rock-salt InN | WC (remark: doubtful: the gap is so narrow that the bands may be crossed or inverted) | calculated band-gap energy: 0.0 eV; vs measured: InN (phase not stated): band gap = 0.7 eV (298 K, low doping, approximate)
indium arsenide (InAs), thin film exposing the (110) face, about 9 Å thick, with P for the outermost As | PBEsol | ionization potential: 5.1 eV
Zn3CoBr8, sheet | PBEsol | E_form: -0.8 eV per atom
MoGeSi (space group I4mm, No. 107), point defect Nb_Mo, 1 in 9 | PBE | unit cell dimension a: 3.284 Å | lattice constant c: 8.123 Å | mean dopant–neighbour distance over the 10 closest atoms: 2.700 Å | atomic volume change ΔΩ/Ω0: 0.892 %
GaAl4P3Sb2 (space group R3m), (11-20) surface, 8.1 Å film | HSE06 | ionization potential: 5.5 eV
cobalt platinum nickel silicide (CoPtNi2Si4) (space group P21/m, No. 11), (001) surface, 7.7 Å film | PBEsol | mean distance to the closest neighbouring atom: 2.306 Å | z_max − z_min of the slab's atomic positions: 6.647 Å | shortest interatomic distance: 2.260 Å
V2MoRu intermetallic (space group Fm-3m, No. 225), (110) surface, 8.5 Å film | LDA (remark: doubtful: it includes the strain energy of another functional's geometry) | surface energy per unit area: 3.2 J/m2
GeBiSbTe4 (space group R3m, No. 160) | LDA | E_form: -0.1 eV per atom
TeSe3 (space group P3121, No. 152) | PBE+D3(BJ) | VRH shear modulus G: 16.06 GPa | E_Hill: 40.61 GPa | elastic stiffness c11: 36.78 GPa | elastic stiffness c12: 11.94 GPa | elastic stiffness c13: 29.92 GPa | elastic stiffness c33: 85.98 GPa
GeSb2Te4 (space group R-3m, No. 166), point defect Ge_Sb⁰, 28-atom cell, from the pure elements | PBE | ΔEf: 0.0 eV
GeCS4 (space group I-4, No. 82), point defect Sb_Ge, 1 in 5 | PBEsol | substitutional energy: 1.5 eV
rock-salt HfN (space group Fm-3m), (001) surface, 13.6 Å film | SevenNet-l3i5 (machine-learned potential) | surface energy per unit area: 1.4 J/m2
fluorite MgF2 | PBE | cell volume per atom: 10 Å^3/atom; vs measured: MgF2 (P42/mnm): volume = 10.88 Å³/atom (diffraction)
Cd2SeS (space group P-4m2, No. 115) | PBEsol | cell volume per atom: 26 Å^3/atom
SnSi5N8 (space group Pm), neutral Sn interstitial, 28-atom cell, from the pure elements | LDA (remark: doubtful: it includes the strain energy of another functional's geometry) | ΔEf: 3.9 eV
Ga6Te3Se2S, free-standing 2D crystal | PET-MAD-S 1.6 (machine-learned potential) | highest Γ-point phonon frequency of the simulation cell: 301.9 cm^-1
HInO2(100) surface (space group Pmn21, No. 31), 11.7 Å film | r²SCAN | surface energy per unit area: 1.4 J/m2
OsRuAl4 intermetallic (space group C2/m, No. 12), (100) surface, 16.7 Å film | PBEsol | surface energy per unit area: 2.0 J/m2
monoclinic HfO2(001) surface, 5.2 Å film | PET-OMAD-S (machine-learned potential) | surface energy per unit area: 1.4 J/m2
B31 NiSi(001) surface, 11.0 Å film | PBE | work function Φ: 4.2 eV; vs measured: NiSi (Pnma): work function = 4.7 eV
Mg2SnGeO4 (space group Pm, No. 6) | SevenNet-l3i5 (machine-learned potential) (remark: doubtful: the cell and its end members may not have kept one structure) | energy relative to the composition-weighted average of MgSnO2 and MgGeO2 in their P21/m forms: 9.112 meV atom⁻¹
orthorhombic FeB4(001) surface, 4.5 Å film | PBE (remark: doubtful) | density of states within about 0.2 eV of the Fermi energy: 0.421 states/eV per atom
niobium sulfide (NbS2) (space group P42/mnm, No. 136), (100) surface, 9.0 Å film | PBE (remark: doubtful: it includes the strain energy of another functional's geometry) | surface energy per unit area: 0.4 J/m2
Ti3SnSe8 (space group P-3m1) | PBE+D3(BJ) | cell volume per atom: 22 Å^3/atom